| Compound | Symmetry | System | lab value | Method | Result |
|---|---|---|---|---|---|
| wurtzite AlN | P63mc | +1.5% biaxial strain in the (0001) plane, other dimensions held | - | PBE+D3(BJ) | total energy per atom referenced to zero strain 7.233 meV per atom; average in-plane normal stress (+ tensile, − compressive) 7.207 GPa |
| 3C-silicon carbide | - | - | - | PW91 | energy relative to the R3m phase -0.79 meV per atom |
| NaCl-type zinc sulphide | - | - | bulk modulus 103.6 GPa (6-coordinate, high-pressure phase) | PBEsol | bulk modulus B_0 101 GPa |
| ordered Mg0.75Zn0.25O | Pm-3m | +1.2% shear strain between [001] and [110] | - | PBE+D3(BJ) | lowest zone-center optical phonon frequency (negative if imaginary) 177.7 cm-1 |
| V6GaSi | Pm-3 | -4.5% biaxial strain in the (001) plane | - | PBEsol | calculated density 6.821 g/cm^3; avg. NN distance r_NN 2.293 angstrom; minimum first-shell distance around Si 2.525 angstrom; maximum first-shell Si–neighbour separation r_max 2.664 angstrom; strain component in the direction normal to (001) 4.566 % |
| In2AlAs3 | P3m1 | - | - | PBEsol | calculated direct band gap 0.174 eV |
| AuAgZn2 | Fm-3m | +2.4% biaxial strain in the (001) plane | unstrained AuAgZn2 (Fm-3m): volume 15.60 Å³/atom (diffraction) | PBE | cell volume per atom 16.3 A^3/atom |
| CoCa3Ge5O14 | P321 | - | - | PBE+U | formation enthalpy -2.45 eV atom⁻¹ |